How well do first-principles methods describe Cs2Pt (P63/mmc)?

Lattice constant c: calculated: PBE 8.238 Å | expt.: 9.471 Å (single crystal, 293 K, single-crystal X-ray diffraction)
Lattice constant a: calculated: PBE 5.846 Å | expt.: 5.676 Å (single crystal, 293 K, single-crystal X-ray diffraction)